Simulation summary

We ran PBEsol on Zr2N [P4_2/mnm, tetragonal] and found that its mean atomic volume is 15.7 Å^3/atom.
We ran PET-OMAD-S (machine-learned potential) on hcp Ru [P63/mmc] (at 8 GPa) and found that its mean atomic volume is 13.0 Å^3/atom. In experiments on Ru (P63/mmc) at ambient pressure, the volume is 13.57 Å³/atom (diffraction).
When Si4CSn3 [Pm] (+2.4% uniaxial strain along [100]) is calculated with r²SCAN, the mean atomic volume is 22.2 Å^3/atom.
We ran GFN1-xTB (tight binding) on ordered In0.75Al0.25P [R3m, rhombohedral] and found that its mean atomic volume is 25.1 Å^3/atom.
When In4GaAsSb4 [R-3m, rhombohedral] (at 2 GPa) is calculated with PET-OMat-S (machine-learned potential), the mean atomic volume is 25.9 Å^3/atom.
We ran LDA on lonsdaleite-type elemental tin and found that its mean atomic volume is 33.8 Å^3/atom. As measured, Sn (I41/amd) has a volume of 27.06 Å³/atom (298 K, diffraction).
We ran LDA on NaCl-type scandium monoselenide and found that its mean atomic volume is 19.1 Å^3/atom. In experiments on it, the volume is 20.09 Å³/atom (diffraction).
When Co2NiSi6 [P-3m1] is calculated with GFN1-xTB (tight binding), the mean atomic volume is 14.0 Å^3/atom.
When Cd3ZnTe4 [Cm] is calculated with PET-OMAD-S (machine-learned potential), the mean atomic volume is 32.6 Å^3/atom.
When Hf2TiGeO8 [Cm] (+1% biaxial strain in the (001) plane) is calculated with r²SCAN, the mean atomic volume is 13.1 Å^3/atom.
When TiSn3S8 [R-3m] (+2% uniaxial strain along [11-20]) is calculated with LDA, the mean atomic volume is 21.6 Å^3/atom.
When C15 ZrFe2 is calculated with PBEsol, the mean atomic volume is 13.9 Å^3/atom. In experiments on it, the volume is 14.83 Å³/atom (diffraction).
We ran PBEsol on Co2PtNi2 [R-3m] and found that its mean atomic volume is 11.7 Å^3/atom.
When hcp nickel [P6_3/mmc, hexagonal] (-1.6% uniaxial strain along [1-100]) is calculated with LDA, the mean atomic volume is 10.0 Å^3/atom. When unstrained Ni (Fm-3m) is measured, the volume is 10.94 Å³/atom (diffraction).
When ScSbSeTe2 [R3m, rhombohedral] is calculated with PBE+D3(BJ), the mean atomic volume is 27.7 Å^3/atom.
We ran PBEsol on Ti2CN [Pmmn, orthorhombic] (+1.6% uniaxial strain along [100]) and found that its mean atomic volume is 9.7 Å^3/atom.
We ran optB88-vdW on ZrTiN2 [R-3m] and found that its mean atomic volume is 10.9 Å^3/atom.
When InGa4AlSb6 [Cm, monoclinic] (-3% biaxial strain in the (001) plane) is calculated with LDA, the mean atomic volume is 27.8 Å^3/atom.
When ordered AuIn1.5Al0.5 [Cmmm, orthorhombic] is calculated with PET-OMat-S (machine-learned potential), the mean atomic volume is 23.1 Å^3/atom.
We ran PW91 on Sn2CSi [P-4m2] and found that its mean atomic volume is 22.0 Å^3/atom.
When Nb2WMo [Pmm2] (+1% biaxial strain in the (001) plane) is calculated with PBE, the mean atomic volume is 17.1 Å^3/atom.
We ran GFN1-xTB (tight binding) on ordered Ga0.5Al0.5As [P3m1, trigonal] (-0.75% biaxial strain in the (0001) plane) and found that its mean atomic volume is 22.6 Å^3/atom.
When CdZnS2 [P3m1] (-2.4% biaxial strain in the (10-10) plane) is calculated with PBE, the mean atomic volume is 22.5 Å^3/atom.
When AlB5N6 [P-6m2, hexagonal] is calculated with PBE+D3(BJ), the mean atomic volume is 10.2 Å^3/atom.
When MgGa2SiO6 [P-6m2] is calculated with vdW-DF-C09, the mean atomic volume is 10.2 Å^3/atom.
When WAs [I4_1md, tetragonal] is calculated with MACE-MPA-0 (machine-learned potential), the mean atomic volume is 16.0 Å^3/atom.
We ran GFN1-xTB (tight binding) on elemental rhodium (Rh) and found that its mean atomic volume is 14.2 Å^3/atom. As measured, it has a volume of 13.75 Å³/atom (diffraction).
We ran PBEsol on ZrNiSi2 [Pmn2_1, orthorhombic] (+0.5% biaxial strain in the (001) plane) and found that its mean atomic volume is 14.1 Å^3/atom.
When AgGaSeTe [Cm] (-2.4% uniaxial strain along [001]) is calculated with PET-MAD-S 1.6 (machine-learned potential), the mean atomic volume is 23.1 Å^3/atom.
When YScSi2O7 [C2, monoclinic] is calculated with PBE+D3(BJ)-ATM, the mean atomic volume is 12.2 Å^3/atom.
We ran SevenNet-l3i5 (machine-learned potential) on CSi2O6 [C222, orthorhombic] and found that its mean atomic volume is 11.8 Å^3/atom.
We ran MS2 on gamma-molybdenum monocarbide [P-6m2, hexagonal] (at 12 GPa) and found that its mean atomic volume is 10.0 Å^3/atom.